As measured, YB2 (P6/mmm) has a = 3.29, c = 3.835 Å (AlB2 type). When AlB2-type YB2 in P6/mmm is calculated with r²SCANh, the length of lattice vector a is 3.296 Å and the length of lattice vector c is 3.861 Å. In experiments on Ta5Si3 (I4/mcm), a = 9.88 Å (T1, tetragonal). We ran revPBE+D3 on tetragonal pentatantalum trisilicide and found that its length of lattice vector a is 6.467 Å and its length of lattice vector c is 11.749 Å. In experiments on YAlO3 (Pnma), a = 5.329, b = 7.37, c = 5.178 Å (single crystal, single-crystal X-ray diffraction, on the paper's own axes). When YAlO3 in Pnma is calculated with HSE06+D3, the length of lattice vector a is 5.275 Å, the b lattice parameter is 7.303 Å and the length of lattice vector c is 5.129 Å. Measurements on Cs (Im-3m) find a = 6.141 Å (bcc, 293 K). We ran vdW-DF3-opt2 on caesium-I and found that its length of lattice vector a is 5.935 Å. In the lab, InSb (F-43m) shows a = 6.479 Å (cubic). We ran HSE06+D3 on indium monoantimonide-I and found that its length of lattice vector a is 6.446 Å. As measured, CsPbI3 (Pnma) has a = 10.434, b = 4.79, c = 17.761 Å (293 K, diffraction, on the paper's own axes). When gamma-CsPbI3 in Pnma is calculated with rev-vdW-DF2, the length of lattice vector a is 9.138 Å, the b lattice parameter is 12.505 Å and the length of lattice vector c is 8.204 Å. In the lab, NaF (Fm-3m) shows a = 4.62 Å (298 K). When rock-salt NaF in Fm-3m is calculated with r²SCAN, the length of lattice vector a is 4.578 Å. We ran revPBE+D3 on triclinic Cs2In2(Te4O10)(TeO3)2 in #2 and found that its length of lattice vector a is 5.856 Å, its b lattice parameter is 7.843 Å, its length of lattice vector c is 11.309 Å, its α is 79.16 deg, its unit cell parameter beta is 89.55 deg and its lattice angle γ is 69.20 deg.